TiCu₃ (space group P4/mmm, #123) was studied in PET-OMAD-S (machine-learned potential), where its elastic tensor component C44 equals 93.65 GPa, its Poisson's ratio from the Hill-averaged bulk and shear moduli equals 0.347, its speed of sound (longitudinal, polycrystalline) equals 5.031 km/s, its polycrystalline transverse sound velocity equals 2.437 km/s and its ΘD (elastic) equals 351.8 K.
Within DFT-HSE06, ordered CsAuSe₁.₅S₀.₅ (space group Amm2, #38) is found to have a calculated minimum vertical band gap of 2.176 eV and a directional harmonic mean hole mass ⟨1/mh*⟩⁻¹ of 1.103 mₑ.
Within DFT-r2SCAN, Ti₃C₂N (space group Immm, #71) is found to have a cell length a of 3.035 Å, a lattice parameter b of 4.290 Å, a c-axis length of 9.121 Å, a crystallographic density Dx of 5.079 g/cc, a mean distance to the closest neighbouring atom of 2.141 Å and an average distance from Ti to its 6 nearest neighbors of 2.147 Å.
Within DFT-PBEsol, Be₃CdTe₄ (space group Cm, #8) is found to have a volume of 24.9 A^3/atom.
Ti₅Ni₃ (space group P4/mmm, #123) was studied in HSEsol+SOC, where its electronic density of states near the Fermi level (within about 0.2 eV) equals 0.563 states/eV per atom.
Within DFT-PBEsol, V₃S₃SeTe₂ (space group Cm, #8) is found to have a net magnetization of 0.25 μB per atom.
ZrRhAs (space group F-43m) was studied in DFT-PBEsol, where its calculated band gap equals 1.33 eV.
Within DFT-PBEsol, AlSiCN (space group P3m1) (-1.5% biaxial strain in the (11-20) plane) is found to have a volume of 10.2 A^3/atom.
Ta₃Ru (space group P4/mmm, #123) was studied in DFT-r2SCAN, where its crystallographic density Dx equals 15.91 g/cc, its mean distance to the closest neighbouring atom equals 2.781 Å, its cell length a equals 3.201 Å, its c-axis length equals 6.560 Å and its average of the 14 shortest interatomic distances from the Ru site equals 2.964 Å.
Within DFT-PBEsol, CaIrSn3 (space group I4mm) is found to have a volume of 24.7 A^3/atom.
Within DFT-HSE06, YSH (space group P6₃/mmc, #194) (using the YSeH cell parameters) is found to have a calculated minimum vertical band gap of 3.110 eV.
rock-salt SrO (space group Fm-3m) (at 4 GPa) was studied in DFT-r2SCAN, where its electron band mass equals 0.50 mₑ. When SrO (Fm-3m) at ambient pressure is measured, the electron mass is 0.77 m_e (polaron, Hall mobility).
orthorhombic OsB₂ (space group Pmmn, #59) (-2% biaxial strain parallel to (001)) was studied in DFT-r2SCAN, where its cell length a equals 2.817 Å, its lattice parameter b equals 4.590 Å, its c-axis length equals 4.109 Å, its crystallographic density Dx equals 13.24 g/cc, its mean distance to the closest neighbouring atom equals 1.900 Å and its smallest first-neighbour distance of osmium equals 2.168 Å. Experimentally, OsB2 (orthorhombic OsB2 type, Pmmn) has a = 4.686, b = 2.873, c = 4.078 Å (300 K, Pmmn setting, powder XRD, on the paper's own axes). Experimentally, unstrained OsB2 (orthorhombic, Pmmn) has a density of 12.83 g/cm³ (theoretical density).
ZrSi₂C₃ (space group Imm2, #44) (-2.4% biaxial strain parallel to (100)) was studied in r2SCAN-L, where its calculated band gap equals 0.36 eV.
Mg3N2 (space group P63/mmc) was studied in HSE12, where its lowest zone-centre optic mode frequency (negative when imaginary) equals 144.6 1/cm.
Within DFT-r2SCAN, Ga₄NP₂Sb (space group R3m, #160) is found to have a volume of 19.9 A^3/atom.
WMoPt2 (space group P4/mmm) was studied in RPA@r2SCAN, where its total-energy difference E − E_Pmm2 equals 88.38 meV/atom.
Ti2N (space group P-3m1) was studied in MACE-MPA-0 (machine-learned potential), where its lowest zone-centre optic mode frequency (negative when imaginary) equals 188.3 1/cm.
BaAg₂TiF₈ (space group P2/m, #10) was studied in r2SCAN+rVV10, where its E_form equals -2.97 eV/atom.
Mo₄Pt₃Ir (space group Cmm2, #35) was studied in PET-OMat-S (machine-learned potential), where its E_form equals -0.35 eV/atom.
zinc-blende MnN (space group F-43m) was studied in BEEF-vdW (remark: without LO-TO splitting), where its highest-frequency Γ mode without LO–TO splitting equals 498 1/cm.
Within DFT-r2SCAN, LiTaO₂ (space group P6₃/mmc, #194) (remark: doubtful) is found to have an electron band mass of 1.64 mₑ.
In₃Al₄As₇ (space group R3m, #160) was studied in DFT-PBEsol (remark: doubtful), where its static relative permittivity equals 13.9.
NiAs-type TiS was studied in DFT-PBEsol, where its calculated band gap equals 0.00 eV.
Sr₂IrH₅ (space group I4mm, #107) ([001] axis strained uniaxially by +3.6%) was studied in GW (G0W0 from HSE06), where its calculated band gap equals 1.97 eV.
ordered In₀.₂Ga₀.₆Al₀.₂N (space group R3m, #160) (+1.6% biaxial strain parallel to (0001)) was studied in HISS, where its volume equals 12.0 A^3/atom.
In₂Te₅ (space group I4/m, #87) was studied in PET-OMAD-S (machine-learned potential), where its bulk modulus K equals 22 GPa.
Within optPBE-vdW, CrSiTe3 (space group R-3) is found to have a net magnetization of 0.60 μB per atom. Experiment gives CrSiTe3 (R-3) a saturation moment per atom of 0.6 μB (layered van der Waals honeycomb, single crystal, 2 K, isothermal magnetization).
Within DFT (LDA), Rh10SnPb (space group C2/m) is found to have an E_form of -0.04 eV/atom.
Within HSE06+BSE, Ca₃V₂O₈ (space group C2/m, #12) is found to have an Eb^exc of the direct-exciton ground state of 1.813 eV, a lowest bright exciton energy of 4.001 eV and a BSE refractive index at 589 nm of 2.027. When Ca3V2O8 (R3c) is measured, the refractive index is 1.89 (single crystal).
BaAlGaB₂O₇ (space group R3, #146) (uniaxial [11-20] strain of +2.4%, laterally clamped) was studied in DFT-PBEsol, where its static relative permittivity equals 6.7.
Within DFT-PBEsol, Ta₅W (space group Cmmm, #65) is found to have a volume of 17.3 A^3/atom.